| formula | space group | system | method | remark | result | experimental value |
|---|---|---|---|---|---|---|
| LaTiO$_{3}$ (lanthanum titanium oxide) | P3m1 | at the lattice parameters of LaYO$_{3}$ | DFT (r2SCAN) | - | DOS within ~0.2 eV of E$_{F}$ 0.693 states/eV per atom; spin polarisation in the vicinity of the Fermi level 99.94 %; highest spin moment of any atom 0.935 μB | unstrained LaTiO3 (orthorhombic, Pnma): ordered moment = 0.46 μB (for Ti) |
| CoPdGeSi | P4mm | - | LAK | - | ΔH$_{f}$ 0.01 eV/atom | - |
| intermetallic FePtNi$_{6}$ | P4/mmm | (001) in-plane biaxial strain of -1.5% | DFT (PBEsol) | - | a-axis lattice constant 3.498 Å; cell length c 7.185 Å; density 11.39 g/cm3; nearest-neighbor distance averaged over all atoms 2.457 Å; distance from nickel to the closest atom in its first coordination shell 2.452 Å; longest Ni–neighbour distance in the first coordination sphere 2.563 Å | - |
| LaYGa$_{2}$O$_{6}$ (lanthanum yttrium gallium oxide) | Fm$\bar{3}$m | - | DFT (PBEsol) | - | hole conductivity effective mass (directional harmonic mean) 0.794 mₑ | - |
| ordered GeS$_{0.25}$Se$_{0.75}$ | Pm | (001) in-plane biaxial strain of -2.4% | rev-vdW-DF2 | - | volume 22.1 Å³/atom | - |
| VRuO$_{4}$ (vanadium ruthenium oxide) | Cmmm | - | DFT-LDA | - | DOS within ~0.2 eV of E$_{F}$ 0.560 states/eV per atom | - |
| ordered Sc$_{0.5}$In$_{0.5}$N | P4/mmm | +3.38% [100]/[001] shear strain | MACE-MPA-0 (machine-learned potential) | - | frequency of the lowest Γ-point optical mode (negative values denote imaginary frequencies) 144.9 1/cm | - |
| antiperovskite MnFe$_{3}$N | - | - | DFT (PBEsol) | - | a-axis lattice constant 3.751 Å; density 7.439 g/cm3; nearest-neighbor distance averaged over all atoms 2.031 Å; distance from nitrogen to the closest atom in its first coordination shell 1.876 Å; longest N–neighbour distance in the first coordination sphere 1.876 Å | - |
| SnGeSi4 | P3m1 | -1.5% uniaxial strain along [1-100] | MACE-MPA-0 (machine-learned potential) | without LO-TO splitting | maximum zone-center phonon frequency (no LO-TO splitting) 401 1/cm | - |
| ordered SnS$_{1.5}$Se$_{0.5}$ | - | ultrathin sheet | LAK | doubtful | electron affinity (EA) 5.02 eV | - |
| PbSnP2 | R3m | - | PET-OMAD-S+D3(BJ) (machine-learned potential) | - | volume 28.4 Å³/atom | - |
| ZrNbCN | P4mm | - | DFT (r2SCAN) | - | volume 11.7 Å³/atom | - |
| Li3As | P63/mmc | - | DFT (PBE) | - | Hill shear modulus 30.17 GPa; aggregate Young's modulus Y (VRH) 70.41 GPa; C$_{11}$ 87.92 GPa; C$_{12}$ 18.91 GPa; C$_{13}$ 3.15 GPa | - |
| monoclinic TcO$_{2}$ | - | - | DFT (PBEsol) | - | ΔH$_{f}$ -1.57 eV/atom | formation enthalpy = -457.9 kJ/mol, or -1.582 eV/atom (solution calorimetry) |
| osbornite (TiN) | - | - | GFN1-xTB (tight binding) | without LO-TO splitting | maximum zone-center phonon frequency (no LO-TO splitting) 286 1/cm | - |
| HfNb$_{2}$VO$_{8}$ (hafnium niobium vanadium oxide) | Cmmm | ε_[001] = -0.8%, uniaxial | DFT (PBEsol) | - | spin polarisation in the vicinity of the Fermi level 61.53 %; highest spin moment of any atom 1.414 μB; E(ε) − E(0) 0.634 meV atom⁻¹; uniaxial tensile stress (negative in compression) -2.203 GPa | - |
| BiSbSeTe$_{2}$ | P2$_{1}$/m | (010) in-plane biaxial strain of +0.8% | SevenNet-0+D3(BJ) (machine-learned potential) | - | frequency of the lowest Γ-point optical mode (negative values denote imaginary frequencies) 30.04 1/cm | - |
| murashkoite (FeP) | - | (001) in-plane biaxial strain of +1% | DFT (PBEsol) | not the ground state | DOS within ~0.2 eV of E$_{F}$ 0.481 states/eV per atom; spin polarisation in the vicinity of the Fermi level -46.32 %; highest spin moment of any atom 0.399 μB; E(ε) − E(0) 2.909 meV atom⁻¹; average in-plane normal stress (+ tensile, − compressive) 4.066 GPa | unstrained FeP (orthorhombic MnP-type, Pnma): ordered moment = 0.4 μB (for Fe, neutron powder diffraction) |
| BiMn$_{2}$CoO$_{6}$ (bismuth manganese cobalt oxide) | Cmc2$_{1}$ | - | PBE+U | - | a-axis lattice constant 8.073 Å; unit-cell edge length b 10.98 Å; cell length c 5.710 Å | - |
| CuGaSTe | R3m | uniaxial strain ∥ [0001]: +2%, transverse dimensions constant | DFT (PBEsol) | - | nearest-neighbor distance averaged over all atoms 2.355 Å; longest S–neighbour distance in the first coordination sphere 2.320 Å | - |
| ZrSiS | P4/nmm | (110) in-plane biaxial strain of -0.8% | PET-MAD-S 1.6 (machine-learned potential) | - | E(ε) − E(0) 2.038 meV atom⁻¹; average in-plane normal stress (+ tensile, − compressive) -2.363 GPa | - |
| La$_{2}$Ag$_{2}$Hf$_{3}$O$_{10}$ (lanthanum silver hafnium oxide) | I4/mmm | at the lattice parameters of La$_{2}$Ag$_{2}$Ti$_{3}$O$_{10}$ | PBE+U | doubtful | hole conductivity effective mass (directional harmonic mean) 2.027 mₑ | - |
| B20 CoSi | P2$_{1}$3 | - | DFT (PBEsol) | - | bulk modulus 242 GPa | bulk modulus = 207 GPa |
| TaNb2P3 | Amm2 | - | DFT (PBEsol) | - | DOS within ~0.2 eV of E$_{F}$ 0.220 states/eV per atom | - |